DFT results

GGA-PBEsol gives InAlN2 in R3m a frequency of the lowest Γ-point optical mode (negative values denote imaginary frequencies) of 62.96 cm⁻¹.
rVV10 predicts that monoclinic SnGe₅P₆ in Cm has a near-Fermi-level density of states (DOS, window half-width ≈ 0.4 eV) of 0.096 states/eV per atom.
WC gives orthorhombic MnFeB₂ in Amm2 a near-Fermi-level density of states (DOS, window half-width ≈ 0.2 eV) of 0.572 states/eV per atom, an avg. Fermi velocity v_F of 3.089 10⁵ m/s, a spin polarisation near the Fermi level of -20.93 % and a largest on-site spin moment of 1.888 Bohr magnetons.
GGA-PBEsol predicts that tetragonal Nb₂MoRu₄Ir in P4/mmm has a K_0 of 293 GPa.
HSE predicts that tetragonal HfTiPd₆Zn₄ in I4/mmm has a near-Fermi-level density of states (DOS, window half-width ≈ 0.4 eV) of 0.416 states/eV per atom and a maximum zone-centre phonon frequency ω_max of the modelled cell of 247.1 cm⁻¹.
MS2 gives orthorhombic TiCu₂Ir in Pmm2 a calculated E_gap of 0.00 eV.
LDA predicts that rutile-type RuO₂ (remark: without LO-TO splitting) has an ω_max(Γ) of 740 cm⁻¹. Measurements on it find a highest zone-centre phonon of 716 cm⁻¹ (rutile, single crystal, B2g, highest of Raman-active modes only, Raman scattering).
GGA-PBEsol predicts that orthorhombic NbP in Pnma (in the unit cell of WP) has an e-ph coupling constant of 0.265 and an electron mean free path (EMFP) at room temperature of 7.593 nm.
HSE predicts that hexagonal MoW₃N₈ in P-6m2 has a K_0 of 392 GPa.
PET-OMAD-S (machine-learned potential) gives Ta6C5 in C2/m a heat of formation of -0.71 eV atom⁻¹.
PET-OMat-S (machine-learned potential) predicts that monoclinic Cs₂Al₂P₂S in C2/m (remark: without LO-TO splitting) has an ω_max(Γ) of 422 cm⁻¹.
GGA-PBEsol gives hexagonal TlCoCl₃ in P6₃/mmc (-1.6% (10-10) biaxial strain) (remark: without LO-TO splitting) an ω_max(Γ) of 275 cm⁻¹.
vdW-DF3-opt1 predicts that B8 AlAs has a volume of 18.2 Å^3/atom. Measurements on AlAs (F-43m) find a volume of 22.67 Å³/atom (diffraction).
GGA-PBEsol predicts that tetragonal In₂SbBi in I-42d has a heat of formation of -0.01 eV atom⁻¹.
r²SCAN gives tetragonal CrNi₃Zn₂ in P4/mmm (in the unit cell of MoNi₃Zn₂) a frequency of the lowest Γ-point optical mode (negative values denote imaginary frequencies) of 102.6 cm⁻¹.
LDA gives trigonal GaAl₂Sb₃ in P3m1 (under an applied pressure of 2 GPa) a volume of 27.2 Å^3/atom.
GGA-PBEsol gives tetragonal PbGaAlSe₄ in P4/nbm (in the unit cell of PbGaAlS₄) a calculated minimum direct band gap of 1.353 eV.
rVV10 predicts that triclinic AuInTe₂ in P1 has a G_VRH of 9.68 GPa, a VRH-averaged elastic modulus E of 25.93 GPa, a maximum zone-centre phonon frequency ω_max of the modelled cell of 163.7 cm⁻¹ and a Poisson's ratio ν_H in the Hill approximation of 0.340.
TM gives tetragonal Ca₂Ir₂AlSi in P4mm (remark: doubtful: it includes the strain energy of another functional's geometry) a heat of formation of -0.68 eV atom⁻¹.
LAK gives monoclinic Na₂TlInBr₄ in P2/m (-1.5% [100] uniaxial strain) a calculated E_gap of 2.87 eV.
PET-OMAD-S (machine-learned potential) gives MgCd2Se3 in Cmc21 (-1% biaxial strain in the (001) plane) (remark: without LO-TO splitting) an ω_max(Γ) of 279 cm⁻¹.
SevenNet-l3i5+D3(BJ) (machine-learned potential) gives rhombohedral Ga₂SeS in R3m (-0.5% [1-100] uniaxial strain) a volume of 22.9 Å^3/atom.
HSE gives monoclinic Ti₁₀PbSi in C2/m a near-Fermi-level density of states (DOS, window half-width ≈ 0.4 eV) of 0.700 states/eV per atom and a maximum zone-centre phonon frequency ω_max of the modelled cell of 305.0 cm⁻¹.
PET-OMat-S (machine-learned potential) gives cubic MnZn₄ in Im-3m (remark: not the ground state) a Debye temperature derived from elastic moduli of 244.4 K.
r2SCAN+D3(BJ) predicts that rhombohedral SrMgC₂O₆ in R-3 has a heat of formation of -2.38 eV atom⁻¹.
r²SCAN predicts that TaNbPd2 in P4/mmm has a unit cell dimension a of 3.958 Å, a lattice parameter c of 4.104 Å, a D_calc of 12.57 g cm⁻³ and a mean NN distance of 2.799 Å.
vdW-DF3-opt1 predicts that Fe2SnGe in P4/mmm has a volume of 13.1 Å^3/atom.
vdW-DF3-opt2 predicts that BaYZn2Ge2 in P-3m1 (remark: doubtful: it includes the strain energy of another functional's geometry) has a heat of formation of -0.63 eV atom⁻¹.
SevenNet-l3i5 (machine-learned potential) predicts that rhombohedral Pt₂Cu₃ in R-3m ((0001) in-plane biaxial strain of +2.4%, no out-of-plane cell relaxation) has a strain energy E_s of 20.84 meV atom⁻¹ and a mean biaxial stress (tension positive) of 9.533 GPa.
PET-OMAD-S (machine-learned potential) predicts that cubic ReO₃ (under an applied pressure of 3 GPa) has a volume of 13.0 Å^3/atom. Experiment gives ReO3 (Pm-3m) at ambient pressure a volume of 13.02 Å³/atom (diffraction).
r²SCAN gives MgCdZn2S4 in I-42m (-1.5% uniaxial strain along [110]) a strain energy E_s of 1.153 meV atom⁻¹ and a uniaxial stress σ (positive in tension) of -1.143 GPa.
MACE-MPA-0 (machine-learned potential) gives tetragonal KHI₂ in I4/mcm (remark: without LO-TO splitting) an ω_max(Γ) of 770 cm⁻¹.